When a neutral magnesium vacancy (V_Mg) (site 3 of 3) in Mg3Pd4Y (space group P4/mmm) (32-atom simulation cell, with respect to the elemental phases) is calculated with r2SCAN, the E_f is 2.59 eV.
When a (010) slab of Hf2Se3 (space group P21/m) (t_film = 7.3 Å) is calculated with r2SCAN, the surface energy is 0.82 J m⁻².
We ran r²SCAN+D3(BJ) on substitutional tellurium on the selenium site (Te_Se) (next to 2 Pd and 1 Sn) in PdSe4Sn (space group C2/m) (1 out of 24) and found that its substitution energy E_sub is 0.19 eV.
When a neutral niobium vacancy (V_Nb) (site 2 of 3) in Mo3Nb5 (space group P4/mmm) (32 atoms per supercell) is calculated with r2SCAN, the average outward relaxation of the first-neighbor shell around the defect is -0.020 Å and the greatest distance moved by any host atom is 0.044 Å.
We ran MACE-MPA-0 (machine-learned potential) on GaGePt (space group F-43m) and found that its Voigt–Reuss–Hill shear modulus is 21.77 GPa, its VRH Young's modulus is 60.85 GPa, its elastic stiffness coefficient c11 is 119.0 GPa, its elastic stiffness coefficient c12 is 88.85 GPa, its elastic stiffness coefficient c44 is 27.88 GPa and its VRH Poisson's ratio is 0.397.
When Ag2FeLa5 (space group Pbam) is calculated with PBEsol, the cell length a is 9.054 Å, the b-axis lattice constant is 12.17 Å, the unit-cell edge length c is 4.090 Å, the mass per unit volume is 7.121 g/cm^3, the avg. NN distance r_NN is 2.829 Å and the minimum atomic pair distance r_min is 2.666 Å.
We ran HSE06 on neutral platinum on the tellurium site (Pt_Te) in BiPt2Te3 (space group P-3m1) (36 atoms per supercell) and found that its DOS near E_F (about ±0.4 eV) is 0.320 states/eV per atom.
We ran SevenNet-0 (machine-learned potential) on Co4P4Se3Te (space group Pc) and found that its aggregate shear-wave velocity V_S is 2.437 km s⁻¹ and its Debye temperature derived from elastic moduli is 328.5 K.
When B substituting for Cu in SrCu2O2 (space group I41/amd) (1 in 12) is calculated with HSE06, the theoretical largest energy gap near the Fermi level is 2.165 eV and the theoretical electronic gap between occupied and empty levels is 2.165 eV. In the lab, undoped SrCu2O2 (I41/amd) shows a band gap of 3.3 eV.
We ran HSE12s+SOC on the (100) surface of MgNiIn (space group Pnma) (8.5 Å film) and found that its WF is 4.08 eV.
We ran PBEsol on Ag8Sn (space group I4/mmm) and found that its bulk elastic modulus is 111 GPa.
When a (100) slab of Ga2In3P5 (space group I-4m2) (t_film = 8.0 Å) is calculated with LAK (remark: doubtful: it includes the strain energy of another functional's geometry), the surface energy is 0.77 J m⁻².
We ran HSE06 on the (11-20) surface of CsY2TlSe4 (space group P-6m2) (10.3 Å film) and found that its VBM depth below vacuum is 4.52 eV.
When a neutral rhodium vacancy (V_Rh) (site 3 of 3) in La2Rh9Sr (space group R-3m) (36-atom simulation cell, with respect to the elemental phases) is calculated with r²SCAN+D3(BJ)-ATM+SOC (remark: doubtful: it includes the strain energy of another functional's geometry), the E_f is 1.75 eV.
We ran PBEsol on a (110) slab of AuZn2Zr (space group Fm-3m) (t_film = 9.0 Å) (remark: doubtful) and found that its DOS near E_F (about ±0.2 eV) is 0.477 states/eV per atom.
When a neutral W vacancy (site 1 of 2) in TaNbW2Co12 (space group P3m1) (48-atom cell, from the pure elements) is calculated with SOGGA (remark: doubtful: it includes the strain energy of another functional's geometry), the E_f is 4.78 eV.
When Rh5Co7 (space group P3m1) is calculated with r2SCAN, the cell length a is 2.618 Å and the unit-cell edge length c is 24.86 Å.
We ran PET-OMat-S (machine-learned potential) on D019 Fe3Ge (space group P63/mmc) and found that its cell volume per atom is 11.9 Å^3/atom. When it is measured, the volume is 12.21 Å³/atom (diffraction).
We ran PBEsol on Nb4W3 (space group Cm) and found that its bulk elastic modulus is 236 GPa.
When a neutral lanthanum vacancy (V_La) (site 3 of 3) in Bi3La7N2 (space group I4/mmm) (24 atoms per supercell) is calculated with N12, the DOS near E_F (about ±0.4 eV) is 0.969 states/eV per atom.
We ran r2SCAN on a (101) film of Hf3Si2 (~8 Å thick) and found that its DOS near E_F (about ±0.2 eV) is 0.730 states/eV per atom.
When AgCNO (space group P21/m) is calculated with optB86b-vdW, the theoretical largest energy gap near the Fermi level is 1.961 eV and the theoretical electronic gap between occupied and empty levels is 1.961 eV.
We ran MACE-MPA-0 (machine-learned potential) on AlCaPt (space group P4/nmm) and found that its ΔE_f is -0.98 eV/atom.
We ran r2SCAN on O substituting for C (next to 1 Al) in Y3AlC3 (space group Pmma) (1 in 12) and found that its substitution energy E_sub is -4.46 eV.
When a neutral bismuth vacancy (V_Bi) in BiHfTi (space group Pnma) (24-atom simulation cell, with respect to the elemental phases) is calculated with r²SCAN+SOC (remark: doubtful: it includes the strain energy of another functional's geometry), the E_f is 2.05 eV.
When substitutional molybdenum on the gold site (Mo_Au) in beta-AuTi3 (1 out of 8) is calculated with HSE06, the DOS near E_F (about ±0.4 eV) is 0.789 states/eV per atom.
When Ti2NbMoFe2 (space group C2/m) is calculated with PBEsol, the cell volume per atom is 14.5 Å^3/atom.
When substitutional aluminum on the silicon site (Al_Si) in Co3Si (space group P63/mmc) (1 out of 6) is calculated with r2SCAN (remark: doubtful: the cells may be in different spin or electronic states, so their differences needn't come from the stated change), the substitution energy E_sub is -1.55 eV.
We ran PBEsol on a neutral Sr vacancy in SrPbCdO2Cl2 (space group Cm) (28-atom cell, from the pure elements) and found that its E_f is 8.25 eV.
We ran r²SCAN+SOC on substitutional indium on the zirconium site (In_Zr) in C4Mo2SiZr (space group P3m1) (1 out of 4) and found that its DOS near E_F (about ±0.4 eV) is 0.381 states/eV per atom.
We ran LDA on In5MgNi (space group P4/mmm) and found that its DOS near E_F (about ±0.4 eV) is 0.436 states/eV per atom.
We ran HSE06 on CaGaRhSr (space group R3m) and found that its theoretical band-gap energy is 0.00 eV.